DFT results

## monoclinic InFeGaF6 (C2), ↑↑ spin arrangement
HISS results
calculated E_gap: 4.78 eV

## rhombohedral LaCdPO (R-3m)
hybrid DFT (HSE06) results
calculated E_gap: 2.14 eV

## hexagonal YAgSn (P6_3mc), (0001) in-plane biaxial strain of +3.6%
rSCAN results
calculated E_gap: 0.00 eV

## orthorhombic YGeSi (Cmcm)
DFT (r2SCAN) results
calculated E_gap: 0.00 eV

## tetragonal Pt2Ni3Al5 (P4/mmm)
DFT (LDA) results
calculated E_gap: 0.00 eV

## monoclinic Rb2K2AgAuP2 (Pm), (010) in-plane biaxial strain of +0.75%
hybrid DFT (HSE06) results
calculated E_gap: 1.71 eV

## C4H6N2S2Sn (Pmmn)
HISS results
calculated E_gap: 5.54 eV

## trigonal Al6NP4As (P3m1), at 6 GPa
MS1 results
calculated E_gap: 0.69 eV

## tetragonal Ta2FeCu (P4/mmm)
HISS results
calculated E_gap: 0.00 eV

## tetragonal Pd5Cu3 (P4/mmm)
hybrid DFT (HSE06) results
calculated E_gap: 0.00 eV

## trigonal Rb2PuCl6 (P-3m1)
PBEsol+SOC results
calculated E_gap: 0.28 eV

## Mn2SeTe (Pmmn), on the lattice of Cd2SeTe
WC results
calculated E_gap: 0.00 eV
observed: Mn2SeTe (alloy, P63mc): band gap = 2.7 eV (film, UV-visible optical transmission)

## monoclinic AsOFCl2 (P2_1/c), at 2 GPa
mBEEF results
calculated E_gap: 3.60 eV

## orthorhombic VPd2 (Immm), (010) in-plane biaxial strain of +2%
hybrid DFT (HSE06) results
calculated E_gap: 0.00 eV

## orthorhombic MnNi5 (Imm2), at the lattice parameters of MnPd5
DFT-PBEsol results
calculated E_gap: 0.00 eV

## elpasolite Cs2LiLaI6
DFT (r2SCAN) results
calculated E_gap: 3.52 eV